Simulation summary

| compound | symmetry | case | expt. | theory | remark | result |
|---|---|---|---|---|---|---|
| Hf1 N3 Nb1 Ti1 | I4mm | - | - | HSE12s | - | density of states within about 0.4 eV of the Fermi level 0.318 states/eV per atom |
| K1 O2 Rb1 Zn1 | I4mm | - | - | r2SCAN | - | mean electron effective mass 0.60 m_e |
| Cu2 K2 S4 Th1 | C2/m | - | band gap = 2.17 eV (optical measurement) | r²SCAN+D3(BJ) | - | calculated smallest direct gap 1.296 eV |
| ordered AlP0.75As0.25 | Amm2 | -3% biaxial strain in the (010) plane | - | HSE06 | - | calculated smallest direct gap 1.634 eV |
| AsSeF | P21/m | - | - | HSE06+D3(BJ) | - | calculated band gap 2.1 eV |
| Zr2S | Cmcm | - | - | GFN1-xTB (tight binding) | - | density of states within about 0.4 eV of the Fermi level 4.135 states/eV per atom |
| Ge1 Ni1 Pd5 Si2 | Amm2 | - | - | MACE-MPA-0 (machine-learned potential) | - | lowest optical phonon at the zone centre (negative if imaginary) 56.31 cm⁻¹ |
| ScTa2Ga4 | I4/mmm | - | - | r2SCAN | - | resistivity from phonons at 300 K (in the basal plane) 33.38 μΩ cm; resistivity from phonons at 300 K (along c) 24.83 μΩ cm; electron-phonon coupling constant λ 0.347; electrons' mean free path at 300 K 6.809 nm |
| TiMn2Ga | Fm-3m | +2.4% biaxial strain in the (001) plane | - | MACE-MPA-0 (machine-learned potential) | without LO-TO splitting | highest zone-center phonon frequency 237 cm-1 |
| Cd1 Cl1 O2 Sb1 | P21/m | - | - | PBE0 | - | calculated band gap 4.2 eV |
| Bi2 K1 Li1 Mg2 | P4mm | - | - | PET-OMat-S (machine-learned potential) | without LO-TO splitting | highest zone-center phonon frequency 250 cm-1 |
| RbKLi2Se2 | P4mm | -1.5% biaxial strain in the (110) plane | - | LDA | - | volume 23 Å³/atom |
| Cd1 Mg1 O3 Zn1 | P3m1 | -0.5% biaxial strain in the (0001) plane | - | PET-MAD-S 1.6 (machine-learned potential) | - | mean lattice thermal conductivity at 300 K 18.30 W/(m K); lattice thermal conductivity across the c axis at 300 K 22.77 W/(m K); lattice thermal conductivity along the c axis at 300 K 9.380 W/(m K); mean lattice thermal conductivity at 300 K with a single isotope of each element 19.62 W/(m K) |
| Cu1 In3 La1 | I4mm | - | - | WC | - | formation energy -0.4 eV/atom |
| ordered Si0.5Sn0.5 | P-6m2 | at 2 GPa | - | B1WC | - | calculated smallest direct gap 0.916 eV |
| ordered Ge0.5Si0.5O2 | I41md | -1% uniaxial strain along [110] | - | PBE0 | - | calculated band gap 6.1 eV |